Compound & Space group & System & Theory & Remark & Result & lab value \\
\hline
S$_8$TaV$_2$W & Pmm2 & +2.4% (010) biaxial strain & TM & - & density of states N(E) averaged over approximately E$_F$ ± 0.4 eV 0.416 states/eV per atom; spin polarization P close to the Fermi level -17.08 %; largest single-site spin moment (m$_{max}$) 1.171 μB & - \\
Ir$_3$Sc$_2$Ti & P2/m & - & DFT (PBEsol) & - & density of states N(E) averaged over approximately E$_F$ ± 0.4 eV 0.562 states/eV per atom; maximum zone-centre vibrational frequency of the computational cell 302.2 cm^-1 & - \\
spinel MgO$_4$V$_2$ & - & +2% (001) biaxial strain & r2SCAN meta-GGA & not the ground state & density of states N(E) averaged over approximately E$_F$ ± 0.4 eV 0.412 states/eV per atom; spin polarization P close to the Fermi level 99.68 %; largest single-site spin moment (m$_{max}$) 1.646 μB; strain energy per atom -0.022 meV/atom; ⟨σ$_∥$⟩ (tension positive) 0.366 GPa & MgO4V2 (Fd-3m): ordered moment 0.47 μB (for V, the component along c, at a low temperature, by neutron diffraction, on a single crystal) \\
WNbAl10 & P312 & - & HISS & - & density of states N(E) averaged over approximately E$_F$ ± 0.4 eV 0.220 states/eV per atom & - \\
Co$_3$CuMnZr & R3m & - & AM05 & - & density of states N(E) averaged over approximately E$_F$ ± 0.4 eV 1.133 states/eV per atom; spin polarization P close to the Fermi level -21.59 %; largest single-site spin moment (m$_{max}$) 2.389 μB & - \\
La$_2$NNi$_2$O$_3$ & Fmmm & - & HSE06 hybrid DFT & - & density of states N(E) averaged over approximately E$_F$ ± 0.4 eV 0.128 states/eV per atom; spin polarization P close to the Fermi level 38.85 %; largest single-site spin moment (m$_{max}$) 0.648 μB & - \\
CrRu$_2$ & Cmmm & constrained to the CrAu$_2$ lattice & r2SCAN meta-GGA & - & density of states N(E) averaged over approximately E$_F$ ± 0.4 eV 1.029 states/eV per atom; maximum zone-centre vibrational frequency of the computational cell 200.2 cm^-1; largest single-site spin moment (m$_{max}$) 3.691 μB & - \\
Cl$_4$CoCs$_2$F$_2$ & I4/mmm & - & WC & - & density of states N(E) averaged over approximately E$_F$ ± 0.4 eV 0.627 states/eV per atom; spin polarization P close to the Fermi level -64.55 %; largest single-site spin moment (m$_{max}$) 0.830 μB & - \\
CaEuSn$_4$ & P2/m & - & HSE06 hybrid DFT & - & density of states N(E) averaged over approximately E$_F$ ± 0.4 eV 0.113 states/eV per atom; spin polarization P close to the Fermi level 13.27 %; maximum zone-centre vibrational frequency of the computational cell 171.9 cm^-1; largest single-site spin moment (m$_{max}$) 7.006 μB; energy relative to the composition-weighted average of CaSn$_2$ and EuSn$_2$ in their P$\bar{3}$m1 forms -0.686 meV/atom & - \\
ordered Ba$_3$Sr$_{0.5}$Ca$_{1.5}$Mg & Imm2 & - & HSE06 hybrid DFT & - & density of states N(E) averaged over approximately E$_F$ ± 0.4 eV 1.039 states/eV per atom; energy relative to the composition-weighted average of Ba$_2$SrCa and Ba$_2$MgCa in their F$\bar{4}$3m forms 23.70 meV/atom & - \\
Al$_2$Ir$_6$Zn$_3$Zr & Immm & - & OFR2 & - & density of states N(E) averaged over approximately E$_F$ ± 0.4 eV 0.239 states/eV per atom & - \\
Ti6Ga2BC & C2/m & - & HSE12 & - & density of states N(E) averaged over approximately E$_F$ ± 0.4 eV 0.386 states/eV per atom; energy relative to the composition-weighted average of Ti$_3$GaC and Ti$_3$GaB in their Cmcm forms -1.745 meV/atom & - \\